spinel trihafnium tetranitride was studied in WC, where its harmonic mean of the directional hole effective masses equals 0.622 mₑ.
When PbSnO3 (Fd-3m) at ambient pressure is measured, the band gap is 2.8 eV (powder, UV-vis diffuse reflectance). cubic perovskite lead metastannate (under 5 GPa pressure) was studied in DFT-PBEsol, where its computed minimum vertical band gap equals 2.931 eV.
Within SevenNet-0 (machine-learned potential), TaNb3S8 (No. 10) (remark: without LO-TO splitting) is found to have an ω_max(Γ) of 423 cm^-1.
lanthanum scandium oxide (LaScO3) (No. 140) was studied in PW91, where its formation energy per atom equals -3.71 eV atom⁻¹.
Within PBE+SOC, InAuSb2 (No. 156) is found to have an average DOS within approximately ±0.2 eV of the Fermi level of 0.572 states/eV per atom and a mean carrier speed at the Fermi energy of 5.812 10⁵ m/s.
In experiments on GaAs0.75Sb0.25 (alloy, F-43m), the band gap is 1.08 eV (film, 300 K, photoemission). Ga4As3Sb (No. 8) was studied in mBJ, where its computed minimum vertical band gap equals 0.792 eV.
Nb2SiS (Imm2) was studied in revTPSS, where its mean carrier speed at the Fermi energy equals 3.269 10⁵ m/s.
Within revPBE, Mg3ZnO4 (No. 65) (remark: doubtful: it includes the strain energy of another functional's geometry) is found to have a formation energy per atom of -2.30 eV atom⁻¹.